With PBEsol, we obtain for KBiF6 in P312 a bulk modulus of 9 GPa. With PBEsol+DMFT, we obtain for CuMn2InS4 in I-42m (on the lattice of CuMn2InSe4) a calculated band gap of 1.21 eV. Calculations on AgHfNb in P4/nmm, tetragonal with PBEsol yield a volume of 18.3 Å³ per atom. With GLLB-SC, we obtain for AlAs3In2 in P3m1, trigonal a calculated band gap of 0.78 eV. With rev-vdW-DF2, we obtain for Cr2Rh in Fd-3m, cubic (remark: without LO-TO splitting) a highest zone-center phonon frequency of 282 cm⁻¹. Calculations on Al4AsGa2N5 in Cm, monoclinic with HISS (remark: doubtful) yield a calculated band gap of 0.60 eV. With PBEsol, we obtain for Au2InPdSb in P3m1, trigonal (in the PdNi2InSb lattice) (remark: without LO-TO splitting) a highest zone-center phonon frequency of 260 cm⁻¹. Calculations on CdSnSTe in Pmm2 with HSE06 (remark: without LO-TO splitting) yield a highest zone-center phonon frequency of 241 cm⁻¹. Calculations on Mo2N in P-31m, trigonal with BLYP (remark: doubtful: it includes the strain energy of another functional's geometry) yield a formation energy of -0.19 eV per atom. When Mo2N (phase not stated) is measured, the formation enthalpy is -19.5 kcal/mol (298.15 K, combustion calorimetry). Calculations on monoclinic NiO4W (+1% (001) biaxial strain) with HSE06 (remark: not the ground state) yield a largest spin moment on one atom of 1.761 μB, an energy relative to the unstrained cell of 1.811 meV/atom and a mean in-plane stress, positive in tension of 2.749 GPa. Measurements on unstrained NiO4W (P2/c) find an ordered moment of 2.25 μB (single crystal, for Ni, single-crystal neutron diffraction). Calculations on CsLaO2 in R-3m, rhombohedral with r2SCAN yield a lowest optical phonon at the zone centre (negative if imaginary) of 45.16 cm⁻¹, a mean lattice thermal conductivity at 300 K of 3.827 W/(m K), a lattice thermal conductivity across the c axis at 300 K of 4.535 W/(m K), a lattice thermal conductivity along the c axis at 300 K of 2.412 W/(m K) and a mean lattice thermal conductivity at 300 K with a single isotope of each element of 3.827 W/(m K). Calculations on CdK2S4Si in C2, monoclinic with PET-OMAD-S+D3(BJ) (machine-learned potential) yield a lowest optical phonon at the zone centre (negative if imaginary) of 44.00 cm⁻¹. Calculations on ScHf3Ti2 in Amm2 with HSE06 yield a volume of 21.1 Å³ per atom. With HSE06, we obtain for AsBeCaH in P3m1, trigonal a calculated smallest direct gap of 3.069 eV and a hole mass (harmonic mean over directions) of 0.557 m_e. With r2SCAN, we obtain for BaCuP in I41md, tetragonal a formation energy of -0.84 eV per atom. Calculations on In5N6Sc in P31m, trigonal with GW (G0W0 from HSE06) yield a calculated smallest direct gap of 1.666 eV. Calculations on PbTe in P63/mmc, hexagonal (-2.4% (11-20) biaxial strain) with r2SCAN yield a volume of 34.7 Å³ per atom. When unstrained PbTe (Fm-3m) is measured, the volume is 33.73 Å³/atom (diffraction). With PBEsol, we obtain for YLuO3 in Pnma (+4.5% biaxial strain in the (001) plane, other dimensions held) (remark: without LO-TO splitting) a highest zone-center phonon frequency of 583 cm⁻¹. With HSE06, we obtain for CdHg2S5SeZn3 in Cm, monoclinic a mean distance from the Cd site to its 4 nearest neighbours of 2.570 Å. With PBEsol, we obtain for Pd4TiW in P4/mmm, tetragonal an elastic constant C33 of 305.8 GPa, an elastic constant C44 of 103.7 GPa, a Drude plasma energy (mean over directions) of 5.260 eV, a Drude plasma energy (in the basal plane) of 5.951 eV, a Drude plasma energy (along c) of 3.490 eV and a resistivity times mean free path, ρλ (mean over directions) of 8.594 10⁻¹⁶ Ω m². Calculations on Ag3La4Pt2Zn3 in Fmm2, orthorhombic with PBEsol yield a formation energy of -0.55 eV per atom. Calculations on Al2Te5 in Cmc21 (+2% biaxial strain in the (001) plane, other dimensions held) with HSE06+D3 yield a mean distance to the nearest neighbour of 2.658 Å, a shortest distance from Te to its first shell of neighbours of 2.566 Å and a longest distance from Te to its first shell of neighbours of 3.013 Å. With r2SCAN, we obtain for Cs3Cu3As2 in R-3m a volume of 30.5 Å³ per atom. Calculations on Ca2I2Te in R-3m, rhombohedral with r2SCAN+rVV10 yield a volume of 36.9 Å³ per atom. With LC-ωPBE, we obtain for GaNbO4 in Cmcm a calculated smallest direct gap of 11.25 eV. With PBEsol, we obtain for CdIn4O8Zn in F-43m, cubic (remark: doubtful) a mean electronic relative permittivity of 4.931, a mean lattice thermal conductivity at 300 K of 9.559 W/(m K), a mean lattice thermal conductivity at 300 K with a single isotope of each element of 9.635 W/(m K) and a long-wavelength refractive index (mean over directions) of 2.221. Calculations on AlBGaN3 in Imm2, orthorhombic with PET-MAD-S 1.6 (machine-learned potential) yield a bulk modulus of 240 GPa. Calculations on La2InFeO6 in R-3 with optB88-vdW+SOC (remark: not the ground state) yield a calculated band gap of 0.30 eV. Calculations on Ba3In2O6 in I4/mmm, tetragonal with HSE12 yield a lowest optical phonon at the zone centre (negative if imaginary) of 59.17 cm⁻¹. With HSE06, we obtain for CuRhTa4 in Cmmm, orthorhombic a calculated band gap of 0.00 eV. With BEEF-vdW, we obtain for La2O9SiTi2 in C2/m, monoclinic a volume of 12.9 Å³ per atom. Experiment gives it a volume of 12.42 Å³/atom (diffraction). Calculations on ZrWSeTe3 in P3m1 with v2-sregTM yield a calculated band gap of 0.00 eV.